Simulation summary

Within DFT-r2SCAN, Co2FeAl [Fm-3m] is found to have a mean linear thermal expansion at 300 K of 9.2 ppm/K, a mean linear thermal expansion from 300 to 1000 K of 10.5 ppm/K, a fully quasi harmonic thermal expansion at 300 K of 9.6 ppm/K, an electrons part of thermal expansion of 0.3 ppm/K, a mean Gruneisen parameter at 300 K of 1.66 and a thermal pressure at 300 K of 5.3 MPa/K.
Within r2SCAN+rVV10, 2H-molybdenum(IV) selenide [P6$_3$/mmc] is found to have a mean linear thermal expansion at 300 K of 7.1 ppm/K, a mean linear thermal expansion from 300 to 1000 K of 7.5 ppm/K, a fully quasi harmonic thermal expansion at 300 K of 7.5 ppm/K, a mean Gruneisen parameter at 300 K of 0.39, a thermal pressure at 300 K of 0.70 MPa/K and a zero point swelling of 0.26 % of volume. In the lab, MoSe2 (P63/mmc) shows a linear thermal expansion coefficient of 7.2 10⁻⁶/K (in the basal plane, 293 to 1073 K, X-ray diffraction).
LaRu$_2$Ge$_2$ [I4/mmm] was studied in DFT-r2SCAN, where its mean linear thermal expansion at 300 K equals 8.3 ppm/K, its mean linear thermal expansion from 300 to 1000 K equals 8.6 ppm/K, its fully quasi harmonic thermal expansion at 300 K equals 8.7 ppm/K, its mean Gruneisen parameter at 300 K equals 1.42, its thermal pressure at 300 K equals 3.0 MPa/K and its zero point swelling equals 0.30 % of volume.
CrB-type tantalum monoboride was studied in DFT-r2SCAN, where its mean linear thermal expansion at 300 K equals 4.9 ppm/K, its mean linear thermal expansion from 300 to 1000 K equals 6.0 ppm/K, its fully quasi harmonic thermal expansion at 300 K equals 5.0 ppm/K, its mean Gruneisen parameter at 300 K equals 1.56, its thermal pressure at 300 K equals 4.3 MPa/K and its zero point swelling equals 0.52 % of volume.
Within r2SCAN+U, 2H-copper(I) ferrite is found to have a mean linear thermal expansion at 300 K of 6.1 ppm/K, a mean linear thermal expansion from 300 to 1000 K of 7.5 ppm/K, a fully quasi harmonic thermal expansion at 300 K of 6.2 ppm/K, a mean Gruneisen parameter at 300 K of 0.93, a thermal pressure at 300 K of 2.7 MPa/K and a zero point swelling of 0.69 % of volume.
ordered Sn$_{0.25}$Ge$_{0.75}$ [P$\bar{4}$m2] was studied in DFT-r2SCAN, where its mean linear thermal expansion at 300 K equals 6.8 ppm/K, its mean linear thermal expansion from 300 to 1000 K equals 7.4 ppm/K, its fully quasi harmonic thermal expansion at 300 K equals 7.0 ppm/K, its electrons part of thermal expansion equals 0.1 ppm/K, its mean Gruneisen parameter at 300 K equals 0.81 and its thermal pressure at 300 K equals 1.2 MPa/K.
tribarium silicate [I4/mcm] was studied in DFT-r2SCAN, where its mean linear thermal expansion at 300 K equals 18.3 ppm/K, its mean Gruneisen parameter at 300 K equals 2.23, its thermal pressure at 300 K equals 4.4 MPa/K, its zero point swelling equals 0.68 % of volume, its volume at 300 K equals 17.01 Å³/atom and its density at 300 K equals 5.64 g/cm³. In the lab, Ba3SiO5 (I4/mcm) shows a volume of 16.62 Å³/atom (diffraction).
Within DFT-r2SCAN, copper(II) molybdate [P$\bar{1}$] is found to have a mean linear thermal expansion at 300 K of 14.2 ppm/K, a mean Gruneisen parameter at 300 K of 0.91, a thermal pressure at 300 K of 2.3 MPa/K, a zero point swelling of 0.58 % of volume, a volume at 300 K of 12.21 Å³/atom and a density at 300 K of 5.07 g/cm³. When it is measured, the volume is 11.13 Å³/atom (diffraction).
Zr$_3$Al$_4$C$_6$ [R$\bar{3}$m] was studied in DFT-r2SCAN, where its mean linear thermal expansion at 300 K equals 5.9 ppm/K, its mean linear thermal expansion from 300 to 1000 K equals 7.4 ppm/K, its fully quasi harmonic thermal expansion at 300 K equals 6.0 ppm/K, its mean Gruneisen parameter at 300 K equals 1.42, its thermal pressure at 300 K equals 3.4 MPa/K and its zero point swelling equals 0.72 % of volume.
Within DFT-r2SCAN, M-yttrium orthotantalate is found to have a mean linear thermal expansion at 300 K of 7.9 ppm/K, a mean linear thermal expansion from 300 to 1000 K of 9.1 ppm/K, a fully quasi harmonic thermal expansion at 300 K of 8.5 ppm/K, a mean Gruneisen parameter at 300 K of 1.46, a thermal pressure at 300 K of 3.7 MPa/K and a zero point swelling of 0.63 % of volume. As measured, it has a linear thermal expansion coefficient of 10 10⁻⁶/K (polycrystal, 298 to 1673 K, push-rod dilatometry).
YPtP [P$\bar{6}$m2] was studied in DFT-r2SCAN, where its mean linear thermal expansion at 300 K equals 9.1 ppm/K, its mean linear thermal expansion from 300 to 1000 K equals 9.6 ppm/K, its fully quasi harmonic thermal expansion at 300 K equals 9.6 ppm/K, its mean Gruneisen parameter at 300 K equals 1.72, its thermal pressure at 300 K equals 3.5 MPa/K and its zero point swelling equals 0.35 % of volume.
Ag3PSe4 [Pmn21] was studied in DFT-r2SCAN, where its mean linear thermal expansion at 300 K equals 23.0 ppm/K, its mean Gruneisen parameter at 300 K equals 1.74, its thermal pressure at 300 K equals 2.8 MPa/K, its zero point swelling equals 0.45 % of volume, its volume at 300 K equals 24.92 Å³/atom and its density at 300 K equals 5.59 g/cm³.
Within DFT-r2SCAN, 15R-zinc(II) sulfide is found to have a mean linear thermal expansion at 300 K of 7.2 ppm/K, a mean linear thermal expansion from 300 to 1000 K of 8.0 ppm/K, a fully quasi harmonic thermal expansion at 300 K of 7.4 ppm/K, a mean Gruneisen parameter at 300 K of 0.87, a thermal pressure at 300 K of 1.7 MPa/K and a zero point swelling of 0.53 % of volume. Measurements on ZnS (phase not stated) find a Grüneisen parameter of 0.63 (298 K). Measurements on ZnS (sphalerite, F-43m) find a linear thermal expansion coefficient of 6.7 10⁻⁶/K (313 K).
tantalum mononitride [P$\bar{6}$2m] was studied in DFT-r2SCAN, where its mean linear thermal expansion at 300 K equals 4.1 ppm/K, its mean linear thermal expansion from 300 to 1000 K equals 5.2 ppm/K, its fully quasi harmonic thermal expansion at 300 K equals 4.2 ppm/K, its mean Gruneisen parameter at 300 K equals 1.49, its thermal pressure at 300 K equals 3.9 MPa/K and its zero point swelling equals 0.51 % of volume. Measurements on it find a linear thermal expansion coefficient of 3.2 10⁻⁶/K (ε, hexagonal).
Cu3Al [Pmmn] was studied in DFT-r2SCAN, where its mean linear thermal expansion at 300 K equals 14.4 ppm/K, its mean linear thermal expansion from 300 to 1000 K equals 15.2 ppm/K, its fully quasi harmonic thermal expansion at 300 K equals 15.6 ppm/K, its electrons part of thermal expansion equals 0.1 ppm/K, its mean Gruneisen parameter at 300 K equals 1.99 and its thermal pressure at 300 K equals 6.4 MPa/K.
bixbyite indium sesquioxide was studied in DFT-r2SCAN, where its mean linear thermal expansion at 300 K equals 6.6 ppm/K, its mean linear thermal expansion from 300 to 1000 K equals 7.8 ppm/K, its fully quasi harmonic thermal expansion at 300 K equals 6.7 ppm/K, its mean Gruneisen parameter at 300 K equals 1.29, its thermal pressure at 300 K equals 3.2 MPa/K and its zero point swelling equals 0.66 % of volume. As measured, it has a linear thermal expansion coefficient of 7.2 10⁻⁶/K (300 to 1273 K).
Within DFT-r2SCAN, ordered In$_{1.75}$Ga$_{0.25}$O$_3$ [C2/c] is found to have a mean linear thermal expansion at 300 K of 7.0 ppm/K, a mean linear thermal expansion from 300 to 1000 K of 8.3 ppm/K, a fully quasi harmonic thermal expansion at 300 K of 7.2 ppm/K, a mean Gruneisen parameter at 300 K of 1.37, a thermal pressure at 300 K of 3.5 MPa/K and a zero point swelling of 0.68 % of volume.
Ba$_2$SrTeO$_6$ [R$\bar{3}$] was studied in DFT-r2SCAN, where its mean linear thermal expansion at 300 K equals 9.5 ppm/K, its fully quasi harmonic thermal expansion at 300 K equals 10.3 ppm/K, its mean Gruneisen parameter at 300 K equals 1.44, its thermal pressure at 300 K equals 3.0 MPa/K, its zero point swelling equals 0.60 % of volume and its volume at 300 K equals 16.10 Å³/atom.
L21 Co$_2$FeGa was studied in DFT-r2SCAN, where its mean linear thermal expansion at 300 K equals 10.6 ppm/K, its mean linear thermal expansion from 300 to 1000 K equals 11.7 ppm/K, its fully quasi harmonic thermal expansion at 300 K equals 11.2 ppm/K, its electrons part of thermal expansion equals 0.4 ppm/K, its mean Gruneisen parameter at 300 K equals 1.83 and its thermal pressure at 300 K equals 6.1 MPa/K.
dizinc stannate [P4$_1$22] was studied in DFT-r2SCAN, where its mean linear thermal expansion at 300 K equals 7.1 ppm/K, its mean linear thermal expansion from 300 to 1000 K equals 8.5 ppm/K, its fully quasi harmonic thermal expansion at 300 K equals 7.3 ppm/K, its mean Gruneisen parameter at 300 K equals 1.22, its thermal pressure at 300 K equals 3.4 MPa/K and its zero point swelling equals 0.71 % of volume.
Within DFT-r2SCAN, trimanganese carbide [Pnma] is found to have a mean linear thermal expansion at 300 K of 11.8 ppm/K, a mean linear thermal expansion from 300 to 1000 K of 12.7 ppm/K, a fully quasi harmonic thermal expansion at 300 K of 12.3 ppm/K, an electrons part of thermal expansion of -0.4 ppm/K, a mean Gruneisen parameter at 300 K of 1.13 and a thermal pressure at 300 K of 3.8 MPa/K. Experimentally, Mn3C (Pnma) has a linear thermal expansion coefficient of 7 10⁻⁶/K.
copper(II) oxide [P4$_2$/mmc] was studied in DFT-r2SCAN, where its mean linear thermal expansion at 300 K equals 5.5 ppm/K, its mean linear thermal expansion from 300 to 1000 K equals 7.0 ppm/K, its fully quasi harmonic thermal expansion at 300 K equals 5.6 ppm/K, its mean Gruneisen parameter at 300 K equals 0.84, its thermal pressure at 300 K equals 2.6 MPa/K and its zero point swelling equals 0.71 % of volume. When CuO (C2/c) is measured, the linear thermal expansion coefficient is 9.3 10⁻⁶/K (293 to 873 K).
LaCrOS$_2$ [Pnma] was studied in DFT-r2SCAN, where its mean linear thermal expansion at 300 K equals 9.8 ppm/K, its mean linear thermal expansion from 300 to 1000 K equals 10.6 ppm/K, its fully quasi harmonic thermal expansion at 300 K equals 10.3 ppm/K, its mean Gruneisen parameter at 300 K equals 1.37, its thermal pressure at 300 K equals 2.8 MPa/K and its zero point swelling equals 0.55 % of volume.
Within DFT-r2SCAN, Nb$_2$O$_2$F$_3$ [C2/c] is found to have a mean linear thermal expansion at 300 K of 3.1 ppm/K, a mean linear thermal expansion from 300 to 1000 K of 4.3 ppm/K, a fully quasi harmonic thermal expansion at 300 K of 3.1 ppm/K, a mean Gruneisen parameter at 300 K of 0.36, a thermal pressure at 300 K of 0.93 MPa/K and a zero point swelling of 0.55 % of volume.
NbNiGe [Pnma] was studied in DFT-r2SCAN, where its mean linear thermal expansion at 300 K equals 8.7 ppm/K, its mean linear thermal expansion from 300 to 1000 K equals 9.3 ppm/K, its fully quasi harmonic thermal expansion at 300 K equals 9.1 ppm/K, its electrons part of thermal expansion equals 0.1 ppm/K, its mean Gruneisen parameter at 300 K equals 1.89 and its thermal pressure at 300 K equals 5.2 MPa/K.
Within DFT-r2SCAN, TiRu$_3$O$_8$ [Immm] is found to have a mean linear thermal expansion at 300 K of 4.8 ppm/K, a mean linear thermal expansion from 300 to 1000 K of 6.1 ppm/K, a fully quasi harmonic thermal expansion at 300 K of 4.9 ppm/K, a mean Gruneisen parameter at 300 K of 1.21, a thermal pressure at 300 K of 3.5 MPa/K and a zero point swelling of 0.65 % of volume.
Within DFT-r2SCAN, BaZrN2 [P4/nmm] is found to have a mean linear thermal expansion at 300 K of 7.8 ppm/K, a mean linear thermal expansion from 300 to 1000 K of 8.7 ppm/K, a fully quasi harmonic thermal expansion at 300 K of 8.1 ppm/K, a mean Gruneisen parameter at 300 K of 1.31, a thermal pressure at 300 K of 2.4 MPa/K and a zero point swelling of 0.47 % of volume.
Within DFT-r2SCAN, Sc$_4$Ir$_7$Si$_6$ [Im$\bar{3}$m] is found to have a mean linear thermal expansion at 300 K of 7.7 ppm/K, a mean linear thermal expansion from 300 to 1000 K of 8.3 ppm/K, a fully quasi harmonic thermal expansion at 300 K of 8.1 ppm/K, a mean Gruneisen parameter at 300 K of 1.88, a thermal pressure at 300 K of 4.6 MPa/K and a zero point swelling of 0.38 % of volume.
Within DFT-r2SCAN, Hf$_3$Ge$_2$ [P4/mbm] is found to have a mean linear thermal expansion at 300 K of 8.0 ppm/K, a mean linear thermal expansion from 300 to 1000 K of 8.3 ppm/K, a fully quasi harmonic thermal expansion at 300 K of 8.4 ppm/K, a mean Gruneisen parameter at 300 K of 1.58, a thermal pressure at 300 K of 3.4 MPa/K and a zero point swelling of 0.27 % of volume.
TeOF2 [P21] was studied in r2SCAN+rVV10, where its mean linear thermal expansion at 300 K equals 23.0 ppm/K, its mean Gruneisen parameter at 300 K equals 0.85, its thermal pressure at 300 K equals 2.0 MPa/K, its zero point swelling equals 0.63 % of volume, its volume at 300 K equals 14.96 Å³/atom and its density at 300 K equals 5.04 g/cm³. Experiment gives it a volume of 15.07 Å³/atom (diffraction).
Within DFT-r2SCAN, ZnAl2O4 spinel [Fd-3m] is found to have a mean linear thermal expansion at 300 K of 5.7 ppm/K, a mean linear thermal expansion from 300 to 1000 K of 7.7 ppm/K, a fully quasi harmonic thermal expansion at 300 K of 5.8 ppm/K, a mean Gruneisen parameter at 300 K of 1.20, a thermal pressure at 300 K of 3.5 MPa/K and a zero point swelling of 0.89 % of volume. In experiments on it, the linear thermal expansion coefficient is 8.7 10⁻⁶/K (spinel) and the Grüneisen parameter is 1.39 (spinel, powder, X-ray diffraction).
Within r2SCAN+rVV10, ordered Ga$_{0.25}$Al$_{0.75}$Sb [P$\bar{4}$3m] is found to have a mean linear thermal expansion at 300 K of 5.0 ppm/K, a mean linear thermal expansion from 300 to 1000 K of 5.5 ppm/K, a fully quasi harmonic thermal expansion at 300 K of 5.1 ppm/K, a mean Gruneisen parameter at 300 K of 0.64, a thermal pressure at 300 K of 0.83 MPa/K and a zero point swelling of 0.37 % of volume.